Computed values

strontium disilicide (SrSi2) (R-3m, No. 166); DFT-r2SCAN; crystallographic density D_x: 3.293 g cm⁻³; average nearest-neighbour interatomic distance: 2.675 Å; length of lattice vector a: 3.954 Å; lattice constant c: 32.13 Å; mean distance d_avg of the 7 nearest atoms from the Sr site: 3.216 Å [experimental value: SrSi2 (cubic, P4332): density 3.45 g/cm³ (about 1.5 wt% Ca impurity, X-ray density)]
Al4Ga3As7 (R3m, No. 160); DFT-PBE; crystallographic density D_x: 4.224 g cm⁻³; average nearest-neighbour interatomic distance: 2.484 Å; length of lattice vector a: 4.059 Å; lattice constant c: 69.57 Å; mean distance d_avg of the 4 nearest atoms from the Al site: 2.483 Å
Pb2ZrRuO6 (R3m, No. 160); DFT-PBEsol; crystallographic density D_x: 8.857 g cm⁻³; average nearest-neighbour interatomic distance: 2.103 Å; length of lattice vector a: 5.692 Å; lattice constant c: 14.09 Å; mean distance d_avg of the 6 nearest atoms from the Ru site: 1.966 Å
alpha-tungstia (P4/ncc, No. 130); DFT-PBEsol; crystallographic density D_x: 7.113 g cm⁻³; length of lattice vector a: 5.241 Å [experimental value: a = 5.288, c = 7.863 Å (diffraction); WO3 (P21/c): density 7.16 g/cm³]
bcc titanium; DFT-PBEsol; crystallographic density D_x: 4.833 g cm⁻³; average nearest-neighbour interatomic distance: 2.775 Å; length of lattice vector a: 3.204 Å; minimum Ti–neighbor distance d_min: 2.775 Å [experimental value: density 4.4 g/cm³ (β, bcc, high-temperature phase), a = 3.307 Å (β (bcc), above 900 °C)]
rutile (titanium(IV) oxide); DFT-PBEsol; crystallographic density D_x: 4.270 g cm⁻³; average nearest-neighbour interatomic distance: 1.944 Å; length of lattice vector a: 4.594 Å; lattice constant c: 2.943 Å; mean distance d_avg of the 6 nearest atoms from the Ti site: 1.955 Å [experimental value: density 4260 kg/m³ (rutile, 298 K), a = 4.594, c = 2.958 Å (rutile, 298 K)]
SnSiGe2 (Pm, No. 6), Pm order with 44% unlike pairs; DFT-PBE; crystallographic density D_x: 4.702 g cm⁻³; average nearest-neighbour interatomic distance: 2.491 Å; length of lattice vector a: 7.241 Å; length of lattice vector b: 4.175 Å; lattice constant c: 10.23 Å; β (conventional cell): 90.05 degrees
Mg2Cd3Hg3O8 (Pm, No. 6); DFT-PBEsol; crystallographic density D_x: 7.580 g cm⁻³; average nearest-neighbour interatomic distance: 2.070 Å; length of lattice vector a: 6.062 Å; length of lattice vector b: 3.458 Å; lattice constant c: 11.93 Å; β (conventional cell): 102.2 degrees
elemental silicon (Si); DFT-r2SCAN; crystallographic density D_x: 2.305 g cm⁻³; average nearest-neighbour interatomic distance: 2.360 Å; length of lattice vector a: 5.449 Å; mean distance d_avg of the 4 nearest atoms from the Si site: 2.360 Å [experimental value: density 2.33 g/cm³ (diamond type), a = 5.431 Å (face-centred cubic)]
In3AlAs4 (Cm), Cm order with 46% unlike pairs; DFT-PBE; crystallographic density D_x: 4.986 g cm⁻³; average nearest-neighbour interatomic distance: 2.571 Å; length of lattice vector a: 14.87 Å; length of lattice vector b: 8.581 Å; lattice constant c: 7.434 Å; β (conventional cell): 109.5 degrees
copper(II) sulphide (CuS) (P42/mmc, No. 131); DFT-PBEsol; crystallographic density D_x: 4.555 g cm⁻³; average nearest-neighbour interatomic distance: 2.266 Å; length of lattice vector a: 3.430 Å; lattice constant c: 5.926 Å; mean distance d_avg of the 4 nearest atoms from the S site: 2.266 Å [experimental value: CuS (hexagonal, P63/mmc): density 4.68 g/cm³ (293 K)]
AgTaS3 (R3c, No. 161); DFT-PBEsol; crystallographic density D_x: 6.530 g cm⁻³; average nearest-neighbour interatomic distance: 2.352 Å; length of lattice vector a: 6.343 Å; lattice constant c: 16.86 Å; mean distance d_avg of the 6 nearest atoms from the Ta site: 2.453 Å [experimental value: AgTaS3 (phase not stated): density 6.82 g/cm³ (orthorhombic, layered)]
In2Ga2N3Sb (Pm, No. 6); DFT-PBEsol; crystallographic density D_x: 6.736 g cm⁻³; average nearest-neighbour interatomic distance: 2.122 Å; length of lattice vector a: 4.953 Å; length of lattice vector b: 3.331 Å; lattice constant c: 7.966 Å; β (conventional cell): 92.01 degrees
Mg3ZnO4 (I4/mmm, No. 139); PBE+D3(BJ); crystallographic density D_x: 2.857 g cm⁻³; average nearest-neighbour interatomic distance: 1.986 Å; length of lattice vector a: 5.634 Å; lattice constant c: 7.409 Å; mean distance d_avg of the 4 nearest atoms from the Mg site: 1.988 Å
L12 Pt3Al; DFT-PBEsol; crystallographic density D_x: 17.50 g cm⁻³; average nearest-neighbour interatomic distance: 2.738 Å; length of lattice vector a: 3.873 Å; minimum Pt–neighbor distance d_min: 2.738 Å [experimental value: a = 3.876 Å (Cu3Au type); Pt3Al (phase not stated): density 17.453 g/cm³ (X-ray)]
HfCd2 (P63/mmc, No. 194); DFT-PBEsol; crystallographic density D_x: 11.08 g cm⁻³; average nearest-neighbour interatomic distance: 2.888 Å; length of lattice vector a: 5.594 Å; lattice constant c: 8.918 Å; mean distance d_avg of the 16 nearest atoms from the Hf site: 3.285 Å